| compound | space group | case | theory | remark | result | observed |
|---|---|---|---|---|---|---|
| HfTiIr2Si4 (hafnium titanium iridium silicide) | Pm | -3% strain along the [010] axis, no transverse cell relaxation | rVV10 | - | density of states within about 0.2 eV of the Fermi energy 0.560 states/eV per atom; E_strain 8.837 meV/atom; uniaxial stress (+ tensile, − compressive) -6.384 GPa | - |
| InAlO3 (indium aluminum oxide) | Pm-3m | - | r2SCAN | - | density of states within about 0.2 eV of the Fermi energy 0.162 states/eV per atom; Hill shear modulus 102.5 GPa; E_VRH 263.7 GPa; stiffness matrix element C11 322.9 GPa; stiffness matrix element C12 147.2 GPa; stiffness matrix element C44 113.6 GPa | - |
| S2SeSn2Te | P3m1 | biaxially strained by +1.5% in the (0001) plane, cell otherwise fixed | r²SCAN+D3(BJ) | - | density of states within about 0.2 eV of the Fermi energy 0.212 states/eV per atom | - |
| C54 Si2Ti | - | uniaxial strain ∥ [010]: -2.4% | PW91 | doubtful: the average over energy may be far from the value at the Fermi level itself, and can even change the other way | density of states within about 0.2 eV of the Fermi energy 0.367 states/eV per atom | - |
| Ba3Al2Si2 (barium aluminum silicide) | Immm | +3% (100) biaxial strain | PBE | - | density of states within about 0.2 eV of the Fermi energy 0.441 states/eV per atom; E_strain 13.60 meV/atom; mean in-plane stress σ∥ (positive = tensile) 2.157 GPa | - |
| CdSnSe2 (cadmium tin selenide) | P-6m2 | - | LDA | - | density of states within about 0.2 eV of the Fermi energy 0.172 states/eV per atom | - |
| beta-Co | - | - | PBE | - | density of states within about 0.2 eV of the Fermi energy 1.127 states/eV per atom; average Fermi velocity 3.788 10⁵ m/s; spin polarisation near the Fermi level -73.44 %; maximum local spin moment 1.659 μ_B | Co (cubic close-packed (fcc), nanocrystalline, Fm-3m): ordered moment = 1.8 μB (film, 21.6 nm, for Co, 300 K, SQUID magnetometry) |
| Pb3Hg2Te5 (lead mercury telluride) | C2/m | -2.4% (100) biaxial strain | r2SCAN | - | density of states within about 0.2 eV of the Fermi energy 0.242 states/eV per atom | - |
| Ta2TiVC4 (tantalum titanium vanadium carbide) | Pmmm | +1.6% (010) biaxial strain | PBE | - | density of states within about 0.2 eV of the Fermi energy 0.386 states/eV per atom | - |
| Al | Fm-3m | - | PBE+D3(BJ) | - | density of states within about 0.2 eV of the Fermi energy 0.377 states/eV per atom; average Fermi velocity 14.84 10⁵ m/s; Hill shear modulus 39.85 GPa; E_VRH 103.8 GPa; stiffness matrix element C11 132.3 GPa; stiffness matrix element C12 65.01 GPa | shear modulus = 25 GPa (fcc, 298 K), Young's modulus = 70 GPa (thin rod), C11 = 108.2 GPa (single crystal, 293 K, isothermal), C12 = 62.2 GPa (fcc, single crystal, 298 K) |
| HgSSnTe | P4/mmm | at 1.5 gigapascals | PBE | - | density of states within about 0.2 eV of the Fermi energy 0.384 states/eV per atom; average Fermi velocity 6.783 10⁵ m/s | - |
| STe5Zr3 | P3m1 | -3% (0001) biaxial strain | r²SCAN+D3(BJ) | - | density of states within about 0.2 eV of the Fermi energy 0.244 states/eV per atom; E_strain 15.91 meV/atom; mean in-plane stress σ∥ (positive = tensile) -2.896 GPa | - |
| Ni2AlFe | P4/mmm | on the lattice of Ni2MnFe | PW91 | - | density of states within about 0.2 eV of the Fermi energy 0.745 states/eV per atom; average Fermi velocity 3.340 10⁵ m/s; spin polarisation near the Fermi level -43.64 %; maximum local spin moment 2.763 μ_B | - |
| Fe3Ni intermetallic | Pm-3m | cell parameters taken from Fe3Pt | PBEsol | - | density of states within about 0.2 eV of the Fermi energy 1.238 states/eV per atom; average Fermi velocity 2.771 10⁵ m/s; spin polarisation near the Fermi level -71.40 %; maximum local spin moment 2.648 μ_B | - |
| PtNi3Ga4 | R3 | +1.5% biaxial strain in the (0001) plane | PBE | - | density of states within about 0.2 eV of the Fermi energy 0.337 states/eV per atom; E_strain 3.343 meV/atom; mean in-plane stress σ∥ (positive = tensile) 2.782 GPa | - |
| NbSSe | P-3m1 | - | PBE | - | density of states within about 0.2 eV of the Fermi energy 0.890 states/eV per atom | - |